* Hf-Li-Ga compound HfLiGa (P6̄m2), (112̄0)-oriented surface, 8.8 Å thick film: PBE WF 4.0 eV
* NiPS₃ (C2/m), sheet, 2-layer slab: PBE+D3(BJ) (remark: not the ground state) avg. NN distance rNN 2.126 Å, distance between the outermost atomic planes 9.238 Å, mean spacing of neighbouring layers 6.190 Å
* α-cristobalite GeO₂ (P4₁2₁2), (001)-oriented surface, 18.0 Å thick film: SCAN ionisation energy 8.3 eV
* Ir-Pt-Al compound IrPtAl₃ (P3m1): LDA near-Fermi-level density of states (DOS, window half-width ≈ 0.2 eV) 0.346 states/eV per atom
* In2AlGaSe2Te2, sheet: PW91 (remark: doubtful: it includes the strain energy of another functional's geometry) mixing enthalpy ΔH_mix with respect to InGaSeTe and InAlSeTe in the same 2D structure -4.214 meV atom⁻¹
* HfZrSe2Te2 (P2/m), sheet, 1 layer: LDA (remark: doubtful) WF 5.1 eV
* ZrC (Immm): SevenNet-0 (machine-learned potential) mean atomic volume 13 A^3/atom [experiment: ZrC (Fm-3m): volume = 12.98 Å³/atom (298 K, diffraction)]
* Al3SbP2 (Cc): PBEsol (remark: doubtful: it includes the strain energy of another functional's geometry) formation enthalpy -0.4 eV per atom
* Pb3S2Se (P-3m1), (11-20) surface, 8.6 Å film: PW91 calculated band-gap energy 1.3 eV
* ordered GaP₀.₅As₀.₅ (Pmn2₁), (100)-oriented surface, 3.9 Å thick film: PBEsol ionisation energy 5.4 eV
* scandium indium aluminum oxide (Sc₂InAlO₆) (R3): PBEsol calculated band-gap energy 3.4 eV
* ordered Mg₀.₅Zn₀.₅ (Amm2): PBEsol mean atomic volume 18 A^3/atom
* MoVS2Se2 (P3m1), W substituting for Mo, 1 in 4: LDA near-Fermi-level density of states (DOS, window half-width ≈ 0.4 eV) 0.382 states/eV per atom, spin polarisation near the Fermi level -9.57 %, cell spin magnetic moment 1.774 μB, largest local spin magnetic moment μ_spin 0.415 μB
* hafnium platinum selenide (HfPtSe₄) (P3̄m1), Br_{Se} (next to 3 Pt), 1/16 substitution: rev-vdW-DF2 energy of substitution 0.4 eV
* SnCd2Se2Te (P3m1), S substituting for Se (next to 3 Cd and 3 Sn), 1 in 8: PBEsol unit-cell edge length a 4.137 Å, cell parameter along the c axis 10.06 Å, mean dopant-site bond length (CN = 6) 2.834 Å, atomic volume change ΔΩ/Ω0 -0.841 %
* barium manganese antimonide (BaMn₂Sb₂) (I4/mmm), Sr_{Ba}, 1/5 substitution: PBEsol unit-cell edge length a 4.288 Å, cell parameter along the c axis 13.62 Å, mean dopant-site bond length (CN = 8) 3.531 Å, atomic volume change ΔΩ/Ω0 -0.923 %